First-principles data

HfZrSi4C6 (#8) was studied in DFT (r2SCAN), where its lattice parameter a equals 5.578 Å, its b equals 9.891 Å, its unit-cell parameter c equals 5.577 Å, its ρ_calc equals 5.208 g/cc, its average nearest-neighbor distance ⟨d_NN⟩ equals 1.929 Å and its lattice angle β of the conventional cell equals 109.8 degrees.

Within hybrid DFT (HSE06), Y2SO6 (#121) is found to have a lattice parameter a of 3.999 Å, a unit-cell parameter c of 14.17 Å, a ρ_calc of 4.483 g/cc and an average nearest-neighbor distance ⟨d_NN⟩ of 1.813 Å.

As measured, C10H6F6N2O2 (P-1) has a = 5.09, b = 5.416, c = 10.141 Å (single crystal, 294 K, single-crystal diffraction, on the paper's own axes). C10H6F6N2O2 (P-1) (at 2 GPa) was studied in r²SCAN+D3(BJ), where its lattice parameter a equals 5.025 Å, its b equals 4.807 Å, its unit-cell parameter c equals 9.576 Å, its ρ_calc equals 2.158 g/cc, its average nearest-neighbor distance ⟨d_NN⟩ equals 1.195 Å and its smallest first-neighbour distance of carbon equals 1.074 Å.

Within DFT-PBEsol, Cs2NaInBr6 (Fm-3m) is found to have a lattice parameter a of 11.08 Å, a ρ_calc of 4.314 g/cc and an average nearest-neighbor distance ⟨d_NN⟩ of 2.939 Å.

HfTi2PdNi3P4 (#6) (at 2 GPa) was studied in DFT (r2SCAN), where its lattice parameter a equals 6.126 Å, its b equals 3.609 Å, its unit-cell parameter c equals 6.963 Å, its ρ_calc equals 7.342 g/cc, its average nearest-neighbor distance ⟨d_NN⟩ equals 2.331 Å and its smallest first-neighbour distance of nickel equals 2.218 Å.

Within DFT (r2SCAN), Y2Ni6AlTl3 (#12) (+2% biaxial strain in the (100) plane) is found to have a lattice parameter a of 10.09 Å, a b of 8.529 Å, a unit-cell parameter c of 5.748 Å, a ρ_calc of 9.357 g/cc, an average nearest-neighbor distance ⟨d_NN⟩ of 2.542 Å and a smallest first-neighbour distance of thallium of 2.556 Å.

Within DFT (r2SCAN), Hf2TiVO8 (Pmm2) (+1.6% uniaxial strain along [010]) is found to have a lattice parameter a of 3.825 Å, a b of 3.967 Å, a unit-cell parameter c of 9.948 Å, a ρ_calc of 6.422 g/cc, an average nearest-neighbor distance ⟨d_NN⟩ of 1.960 Å and a smallest first-neighbour distance of vanadium of 1.869 Å.

Within hybrid DFT (HSE06), HfGeN2O (#9) is found to have a lattice parameter a of 10.17 Å, a b of 6.168 Å, a unit-cell parameter c of 5.409 Å, a ρ_calc of 5.776 g/cc, an average nearest-neighbor distance ⟨d_NN⟩ of 1.818 Å and a lattice angle β of the conventional cell of 90.42 degrees.

Ba2CoZnO2S2 (#156) was studied in DFT (r2SCAN), where its lattice parameter a equals 4.052 Å, its unit-cell parameter c equals 11.90 Å, its ρ_calc equals 4.861 g/cc, its average nearest-neighbor distance ⟨d_NN⟩ equals 2.173 Å, its smallest first-neighbour distance of oxygen equals 1.844 Å and its maximum first-shell bond length around oxygen equals 1.885 Å.

Within DFT (r2SCAN), BaPt3Cu2 (#191) (-2.4% uniaxial strain along [0001]) is found to have a lattice parameter a of 5.562 Å, a unit-cell parameter c of 4.006 Å, a ρ_calc of 13.15 g/cc, an average nearest-neighbor distance ⟨d_NN⟩ of 2.674 Å, a smallest first-neighbour distance of barium of 3.211 Å and a maximum first-shell bond length around barium of 3.427 Å.

HfZrTaSe6 (#156) was studied in r²SCAN+D3(BJ), where its lattice parameter a equals 3.673 Å, its unit-cell parameter c equals 18.59 Å, its ρ_calc equals 7.067 g/cc, its average nearest-neighbor distance ⟨d_NN⟩ equals 2.647 Å, its smallest first-neighbour distance of zirconium equals 2.666 Å and its maximum first-shell bond length around zirconium equals 2.669 Å.

Within DFT (r2SCAN), Sc3Ge4 (Cmcm) is found to have a lattice parameter a of 3.839 Å, a b of 10.14 Å, a unit-cell parameter c of 13.66 Å, a ρ_calc of 5.312 g/cc and an average nearest-neighbor distance ⟨d_NN⟩ of 2.679 Å.

Cd3Be2Se4Te (R3m) (+1% uniaxial strain along [0001]) was studied in hybrid DFT (HSE06), where its lattice parameter a equals 4.085 Å, its unit-cell parameter c equals 52.43 Å, its ρ_calc equals 5.250 g/cc, its average nearest-neighbor distance ⟨d_NN⟩ equals 2.478 Å, its smallest first-neighbour distance of beryllium equals 2.215 Å and its maximum first-shell bond length around beryllium equals 2.447 Å.

Within DFT-PBEsol, Co3Si (Pm-3m) (spins ferromagnetic) is found to have a lattice parameter a of 3.437 Å, a ρ_calc of 8.382 g/cc and an average nearest-neighbor distance ⟨d_NN⟩ of 2.430 Å.

LaEuMn2O6 (#123) was studied in DFT-PBEsol, where its lattice parameter a equals 3.816 Å, its unit-cell parameter c equals 7.635 Å, its ρ_calc equals 7.420 g/cc and its average nearest-neighbor distance ⟨d_NN⟩ equals 2.061 Å.

VF4 (#14) (spins ferromagnetic) was studied in r²SCAN+D3(BJ) (remark: doubtful), where its lattice parameter a equals 5.210 Å.

Within hybrid DFT (HSE06), CaSn2Te3 (#164) is found to have a lattice parameter a of 4.512 Å, a unit-cell parameter c of 11.11 Å, a ρ_calc of 5.599 g/cc, an average nearest-neighbor distance ⟨d_NN⟩ of 3.191 Å, a smallest first-neighbour distance of tin of 3.183 Å and a maximum first-shell bond length around tin of 3.205 Å.

TaNbCo4Mo2 (#115) (+1.5% biaxial strain in the (001) plane) was studied in DFT (r2SCAN), where its lattice parameter a equals 4.290 Å, its unit-cell parameter c equals 5.854 Å, its ρ_calc equals 10.81 g/cc, its average nearest-neighbor distance ⟨d_NN⟩ equals 2.589 Å, its smallest first-neighbour distance of tantalum equals 2.590 Å and its maximum first-shell bond length around tantalum equals 2.606 Å.

In3GaAsSb3 (Pm) was studied in DFT (r2SCAN), where its lattice parameter a equals 6.341 Å, its b equals 4.480 Å, its unit-cell parameter c equals 8.964 Å, its ρ_calc equals 5.571 g/cc, its average nearest-neighbor distance ⟨d_NN⟩ equals 2.665 Å and its lattice angle β of the conventional cell equals 90.10 degrees.

Within DFT (r2SCAN), ScAg2O4 (#88) is found to have a lattice parameter a of 5.744 Å, a unit-cell parameter c of 9.811 Å, a ρ_calc of 6.662 g/cc, an average nearest-neighbor distance ⟨d_NN⟩ of 2.086 Å, a smallest first-neighbour distance of oxygen of 2.064 Å and a maximum first-shell bond length around oxygen of 2.333 Å.

Within HSE06+D3, Ta2Se5 (#59) is found to have a lattice parameter a of 4.731 Å, a b of 15.14 Å, a unit-cell parameter c of 6.500 Å, a ρ_calc of 5.398 g/cc, an average nearest-neighbor distance ⟨d_NN⟩ of 2.372 Å and a smallest first-neighbour distance of tantalum of 2.244 Å.

Cu4ZnCdSi2S4Se4 (#1) (-1% uniaxial strain along [010]) was studied in DFT (r2SCAN), where its lattice parameter a equals 6.566 Å, its b equals 6.565 Å, its unit-cell parameter c equals 7.785 Å, its ρ_calc equals 4.842 g/cc, its average nearest-neighbor distance ⟨d_NN⟩ equals 2.256 Å and its smallest first-neighbour distance of sulfur equals 2.136 Å.

Mg2ScPd3 (P4/mmm) was studied in DFT-PBEsol, where its lattice parameter a equals 3.237 Å, its unit-cell parameter c equals 9.304 Å, its ρ_calc equals 7.034 g/cc and its average nearest-neighbor distance ⟨d_NN⟩ equals 2.757 Å.

When TlNiF3 (Pm-3m) is measured, a = 4.1 Å (cubic perovskite, after heat treatment under high pressure). Within hybrid DFT (HSE06), cubic perovskite TlNiF3 is found to have a lattice parameter a of 4.117 Å, a ρ_calc of 7.615 g/cc and an average nearest-neighbor distance ⟨d_NN⟩ of 2.229 Å.

Within DFT (r2SCAN), HfRu2Cu (#123) (at 12 GPa) is found to have a lattice parameter a of 3.855 Å, a unit-cell parameter c of 3.734 Å, a ρ_calc of 13.29 g/cc, an average nearest-neighbor distance ⟨d_NN⟩ of 2.683 Å, a smallest first-neighbour distance of ruthenium of 2.683 Å and a maximum first-shell bond length around ruthenium of 2.726 Å.

In experiments on C10H14N4NiO10 (P-1), a = 6.289, b = 8.31, c = 8.462 Å (296 K, X-ray diffraction, on the paper's own axes). Within rVV10, C10H14N4NiO10 (P-1) (at 6 GPa) is found to have a lattice parameter a of 6.378 Å, a b of 6.179 Å, a unit-cell parameter c of 8.255 Å, a ρ_calc of 2.257 g/cc, an average nearest-neighbor distance ⟨d_NN⟩ of 1.161 Å and a smallest first-neighbour distance of carbon of 1.082 Å.

Within hybrid DFT (HSE06), Ag2CdSiSe2Te2 (#42) is found to have a lattice parameter a of 8.484 Å, a b of 8.743 Å, a unit-cell parameter c of 12.40 Å, a ρ_calc of 5.557 g/cc and an average nearest-neighbor distance ⟨d_NN⟩ of 2.502 Å.

TiNiCu2 (#11) (-0.5% biaxial strain in the (001) plane) was studied in DFT (r2SCAN), where its lattice parameter a equals 5.075 Å, its b equals 3.750 Å, its unit-cell parameter c equals 5.573 Å, its ρ_calc equals 7.887 g/cc, its average nearest-neighbor distance ⟨d_NN⟩ equals 2.456 Å and its smallest first-neighbour distance of nickel equals 2.410 Å.

ScBiO3 (#9) (at 10 GPa) was studied in DFT-PBEsol, where its lattice parameter a equals 9.548 Å, its b equals 5.539 Å, its unit-cell parameter c equals 9.837 Å, its ρ_calc equals 8.089 g/cc, its average nearest-neighbor distance ⟨d_NN⟩ equals 2.076 Å and its smallest first-neighbour distance of scandium equals 2.035 Å.

LaMn7O12 (Im-3) (at 8 GPa) was studied in DFT (r2SCAN), where its lattice parameter a equals 7.373 Å, its ρ_calc equals 5.928 g/cc, its average nearest-neighbor distance ⟨d_NN⟩ equals 1.967 Å, its smallest first-neighbour distance of lanthanum equals 2.625 Å, its maximum first-shell bond length around lanthanum equals 2.625 Å and its dilatation ΔV/V equals -3.516 %.

Within DFT-PBEsol, Sr2CaBi2 (Cmc21) (+1% biaxial strain in the (001) plane) is found to have a lattice parameter a of 5.174 Å, a b of 19.17 Å, a unit-cell parameter c of 7.407 Å, a ρ_calc of 5.726 g/cc, an average nearest-neighbor distance ⟨d_NN⟩ of 3.247 Å and a smallest first-neighbour distance of bismuth of 3.060 Å.

PtIr3Ge2 (P-6m2) was studied in DFT (r2SCAN), where its lattice parameter a equals 4.252 Å, its unit-cell parameter c equals 5.600 Å, its ρ_calc equals 17.37 g/cc and its average nearest-neighbor distance ⟨d_NN⟩ equals 2.560 Å.